DFT results

rock-salt MgO with 2 Be for Mg in 16 formula units (one quasi-random cell, (001) film at -1% biaxial strain, space group P1, pseudocubic axes a ≤ b) was studied in PBEsol (remark: not checked against measurements), where its cell parameter a equals 4.143 angstrom, its cell parameter along the b axis equals 4.157 angstrom, its c-axis length equals 4.212 angstrom, its cell volume per formula unit equals 18.13 Å3 and its maximum lattice angle deviation from 90° equals 0.5 °.
Within RPBE, hcp Cd (P6_3/mmc, no. 194) is found to have an a-axis lattice constant of 3.081 angstrom and a c-axis length of 5.928 angstrom. In the lab, it shows a = 2.979, c = 5.618 Å (HCP).
Within r2SCAN, tetragonal Zn12Y (I4/mmm, no. 139) is found to have an a-axis lattice constant of 8.747 angstrom and a c-axis length of 5.131 angstrom. In the lab, Zn12Y (I4/mmm) shows a = 8.875, c = 5.192 Å (diffraction).
Within LDA, layered hexagonal (held flat) GaN with As on 8.33% of the anion sites (stress-free, Ga48N44As4 cell) (remark: not checked against measurements) is found to have a unit-cell parameter a of 3.324 angstrom and a unit-cell parameter c of 4.942 angstrom.
Within PBEsol, Pca2₁ ZrO2 with 6.25% Ti on the cation sites ((111) film at -2% biaxial strain, one quasi-random Zr30Ti2O64 cell) (remark: not checked against measurements) is found to have a unit-cell parameter a of 5.200 angstrom, a unit-cell edge b of 4.993 angstrom and a unit-cell parameter c of 5.021 angstrom.
Pca2₁ Hf0.5Zr0.5O2 with 6.25% Ti on the cation sites ((001) film at 0% biaxial strain, one quasi-random Hf15Zr15Ti2O64 cell) was studied in PBEsol (remark: not checked against measurements), where its unit-cell parameter a equals 5.234 angstrom, its unit-cell edge b equals 5.014 angstrom and its unit-cell parameter c equals 5.042 angstrom.
polar orthorhombic (Pca21) HfO2 with In on 12.5% of the cation sites and Ta on 12.5% of the cation sites (stress-free, one quasi-random Hf24In4Ta4O64 cell) was studied in LDA (remark: not checked against measurements), where its unit-cell parameter a equals 5.185 angstrom, its unit-cell edge b equals 4.970 angstrom and its unit-cell parameter c equals 5.003 angstrom.
wurtzite GaN with Y on 33.3% of the cation sites (stress-free, one quasi-random Ga32Y16N48 cell) was studied in HSE06 (remark: not checked against measurements), where its unit-cell parameter a equals 3.404 angstrom and its unit-cell parameter c equals 5.303 angstrom.
rutile-type TiO2 with 1 Zr substituted for Ti per 8 formula units (stress-free, space group C2/m, the ideal rutile cell's axes a ≤ b) was studied in r²SCAN+rVV10 (remark: not checked against measurements), where its cell parameter a equals 4.626 angstrom, its cell parameter along the b axis equals 4.626 angstrom, its c-axis length equals 2.992 angstrom, its cell volume per formula unit equals 32.01 Å3 and its maximum lattice angle deviation from 90° equals 0.7 °.
wurtzite AlN with Zr on 6.25% of the cation sites and compensating vacancies on 2.08% of the cation sites ((0001) film at -1% biaxial strain, one quasi-random Al44Zr3N48 cell) was studied in LDA (remark: not checked against measurements), where its unit-cell parameter a equals 3.102 angstrom and its unit-cell parameter c equals 4.956 angstrom.
Within PBEsol, wurtzite Al0.67Sc0.33N with Y on 16.7% of the cation sites ((0001) film at -1% biaxial strain, one quasi-random Al24Sc16Y8N48 cell) (remark: not checked against measurements) is found to have a unit-cell parameter a of 3.379 angstrom and a unit-cell parameter c of 5.039 angstrom.
Within r²SCAN+rVV10, wurtzite GaN containing 50 at.% scandium relative to total cations (stress-free, one quasi-random Ga24Sc24N48 cell) is found to have a unit-cell parameter a of 3.383 angstrom and a unit-cell parameter c of 5.098 angstrom.
Within PBEsol, perovskite SrHfO3 ((001) film at -2% biaxial strain, space group P21/m, pseudocubic axes a ≤ b) (remark: not checked against measurements) is found to have a cell parameter a of 3.990 angstrom, a cell parameter along the b axis of 3.990 angstrom, a c-axis length of 4.133 angstrom, a cell volume per formula unit of 65.80 Å3, an average bond angle at the anions bridging octahedra of 155.5 ° and a maximum lattice angle deviation from 90° of 0.2 °.
Within PBEsol, perovskite SrTiO3 with 1 Ti replaced by Hf in a supercell of 4 formula units ((001) film at -3% biaxial strain, space group P4, pseudocubic axes a ≤ b) (remark: not checked against measurements; for one orientation of the dopants) is found to have a cell parameter a of 3.823 angstrom, a cell parameter along the b axis of 3.823 angstrom, a c-axis length of 4.068 angstrom, a cell volume per formula unit of 59.47 Å3 and an average bond angle at the anions bridging octahedra of 166.0 °.
LiPtAl2 (Fm-3m) was studied in RPBE, where its a-axis lattice constant equals 6.130 angstrom. Measurements on it find a = 5.991 Å (diffraction).
CsCl-type LiAg (Pm-3m) was studied in RPBE, where its a-axis lattice constant equals 3.240 angstrom. As measured, it has a = 3.168 Å (CsCl type).
Within r2SCAN, polar orthorhombic (Pca21) ZrO2 with Ti on 12.5% of the cation sites ((111) film at 0% biaxial strain, one quasi-random Zr28Ti4O64 cell) (remark: not checked against measurements) is found to have a unit-cell parameter a of 5.303 angstrom, a unit-cell edge b of 5.018 angstrom and a unit-cell parameter c of 5.070 angstrom.
zinc blende AlN doped with 16.7% Er on the cation sites (stress-free, one quasi-random Al40Er8N48 cell) was studied in r²SCAN+rVV10 (remark: not checked against measurements), where its unit-cell parameter a equals 4.501 angstrom.
Within r²SCAN+rVV10, perovskite-type SrTiO3 in which lanthanum replaces 2 of the strontium atoms and gallium replaces 2 of the titanium atoms in 8 formula units (one quasi-random cell, stress-free, space group Amm2, pseudocubic axes a ≤ b ≤ c) (remark: not checked against measurements; its symmetry isn't settled) is found to have a cell parameter a of 3.879 angstrom, a cell parameter along the b axis of 3.899 angstrom, a c-axis length of 3.899 angstrom, a cell volume per formula unit of 58.96 Å3, an average bond angle at the anions bridging octahedra of 168.6 ° and a maximum lattice angle deviation from 90° of 0.2 °.
Within HSE06, polar orthorhombic (Pca21) HfO2 with In on 3.12% of the cation sites and Ta on 3.12% of the cation sites (stress-free, one quasi-random Hf30InTaO64 cell) (remark: not checked against measurements) is found to have a unit-cell parameter a of 5.247 angstrom, a unit-cell edge b of 5.032 angstrom and a unit-cell parameter c of 5.062 angstrom.
AlN with dual cation substitution by Mg (16.7%) and Ta (8.33%) in the layered-hexagonal (h-BN-type) phase, layers held planar (clamped to the wurtzite phase's (0001) plane at +3% biaxial strain, one quasi-random Al36Mg8Ta4N48 cell) was studied in LDA (remark: not checked against measurements), where its unit-cell parameter a equals 3.258 angstrom and its unit-cell parameter c equals 4.254 angstrom.
Within r²SCAN+rVV10, zinc blende Al0.83Sc0.17N with Y on 16.7% of the cation sites (stress-free, one quasi-random Al32Sc8Y8N48 cell) (remark: not checked against measurements) is found to have a unit-cell parameter a of 4.593 angstrom.
Within LDA, Ca-Hf co-doped wurtzite AlN with 8.33% Ca and 8.33% Hf on the cation sites (stress-free, one quasi-random Al40Ca4Hf4N48 cell) (remark: not checked against measurements) is found to have a unit-cell parameter a of 3.185 angstrom and a unit-cell parameter c of 5.001 angstrom.
Within r2SCAN, tetragonal Pt3Ge (I4/mcm, no. 140) (remark: the lattice has imaginary phonons at 295 K in one or more functionals) is found to have an a-axis lattice constant of 5.532 angstrom and a c-axis length of 7.985 angstrom.